AgCuS (space group Cmcm), (100) surface, 7.8 Å film by DFT-HSE06 → calculated min. direct gap 2.636 eV; vs measured: bulk AgCuS (room-temperature orthorhombic (beta), Cmc21): band gap = 0.9 eV (optical diffuse reflectance)
monoclinic AlInN₂ (space group Cm, No. 8), (010) facet, film 6.6 angstroms in thickness by HSE06@PBE → calculated min. direct gap 2.176 eV; vs measured: Al0.5In0.5N (alloy, wurtzite, P63mc): optical gap = 2.56 eV (film, sputtered on sapphire, degenerate n-type 10^20-10^21 cm-3, Burstein-Moss shifted)
trigonal CdSe₃Zn₂ (space group P3m1, No. 156) by HSE06@PBE → calculated min. direct gap 1.891 eV
GeAsSe (space group Pnna), sheet, 1 layer by HSE06@PBE → calculated min. direct gap 2.781 eV
2H-S₂Sn (space group P3̄m1, No. 164), 2D form, 2L by PBE0@PBE → calculated min. direct gap 3.256 eV; vs measured: bulk S2Sn (P-3m1): smallest direct gap = 2.88 eV (optical measurement)
trigonal In₂SSe (space group P3̄m1, No. 164), 2D form, thickness 1 layer by DFT-HSE06 → calculated min. direct gap 2.704 eV
trigonal AlGaInP₃ (space group P3m1, No. 156), (112̄0) facet, film 4.0 angstroms in thickness by DFT (LDA) → calculated min. direct gap 1.964 eV
alpha-NaFeO2-type BiKS₂, (112̄0) facet, film 6.1 angstroms in thickness by PBE0@PBE → calculated min. direct gap 2.041 eV; vs measured: bulk BiKS2 (alloy, Fm-3m): band gap = 1.23 eV (diffuse reflectance)
monoclinic HfS₄Zr (space group P2/m, No. 10), 2D form, 2L by DFT-HSE06 → calculated min. direct gap 1.850 eV
tetragonal CuLaOSe (space group P4/nmm, No. 129), (100) facet, film 4.0 angstroms in thickness by DFT-HSE06 → calculated min. direct gap 2.078 eV; vs measured: bulk CuLaOSe (ZrCuSiAs type, P4/nmm): band gap = 2.8 eV
orthorhombic MgO₃Zn₂ (space group Imm2, No. 44) by PBE0@PBE → calculated min. direct gap 3.983 eV; vs measured: MgO3Zn2 (alloy, P63mc): band gap = 3.99 eV (film, optical transmission)
hexagonal Al₂CO (space group P6̄m2, No. 187), (112̄0) facet, film 5.2 angstroms in thickness by DFT-PBEsol → calculated min. direct gap 2.407 eV